Simulation summary

| compound | symmetry | system | observed | theory | volume [Å³ per atom] |
|---|---|---|---|---|---|
| rocksalt zirconium carbide | Fm-3m | - | volume 12.98 Å³/atom (298 K, diffraction) | r²SCAN+rVV10 | 13.0 |
| potassium dichloroiodate | R-3m | - | KICl2 (P21/c): volume 33.47 Å³/atom (diffraction) | r2SCAN | 41.8 |
| InNbPd2 | Fm-3m | - | - | r2SCAN | 16.9 |
| Na2H(OH) | Pmmn | - | - | r²SCAN+rVV10 | 11.6 |
| Au3Ca5 | I4/mcm | - | volume 27.83 Å³/atom (diffraction) | r2SCAN | 27.7 |
| Ge4Te3I2 | Cm | - | - | r²SCAN+D4 | 31.2 |
| ruthenium tetroxide | I-43m | spin-restricted | - | r²SCAN+rVV10 | 16.4 |
| In5Mg4Ca | P4/m | - | - | r2SCAN | 23.7 |
| BaNbO2N | P31 | - | - | r2SCAN | 14.2 |
| AuBO3 | C2/m | - | - | r2SCAN | 12.7 |
| Na2Fr | Imma | - | - | r2SCAN | 62.5 |
| Ba2ReO5(CN) | Pm | - | - | r²SCAN+rVV10 | 17.3 |
| AlICl4 | C2/c | - | - | r²SCAN+D4 | 32.0 |
| ScMg6 | R-3m | - | - | r2SCAN | 22.7 |
| LuLa5F18 | P1 | - | - | PBEsol | 13.0 |
| CsNaAc2O4 | P3m1 | - | - | PBEsol | 19.7 |
| Ba2KSe2Cl | P3m1 | - | - | vdW-DF-cx | 35.0 |
| KSbSe2 | Cc | - | KSbSe2 (P-1): volume 30.48 Å³/atom (diffraction) | r²SCAN+rVV10 | 33.3 |
| CsClF2 | R-3m | - | - | HSE06 | 31.1 |
| W2NaO6 | Fm-3m | - | - | r2SCAN | 12.5 |
| Ta3NTe3 | P6_3/m | - | - | r2SCAN | 20.9 |
| Y2ScZrSb2 | P-4m2 | - | - | r2SCAN | 25.6 |
| SnIrLi2 | F-43m | - | - | r2SCAN | 15.2 |
| Sb3O6B | P6_3/m | - | - | r2SCAN | 19.7 |
| Rh2ThSi2 | I4/mmm | - | - | PBEsol | 16.7 |
| IrBaRbH6 | P6_3mc | - | - | r2SCAN | 14.4 |
| Sc3In2Se4 | P-3m1 | - | - | r²SCAN+rVV10 | 23.6 |
| TaCoLiSe4 | R3m | - | - | PBEsol | 18.0 |
| Cd2CaSb2 | P6_3/mmc | - | Cd2CaSb2 (P-3m1): volume 28.44 Å³/atom (diffraction) | r²SCAN+rVV10 | 29.0 |
| La6CdIn | Fm-3m | - | - | r2SCAN | 32.6 |
| RbTaO3 | Pm-3m | - | RbTaO3 (C2/m): volume 16.53 Å³/atom (diffraction) | r2SCAN | 13.1 |
| AgNO3·H2O | C2 | - | - | r²SCAN+D4 | 10.8 |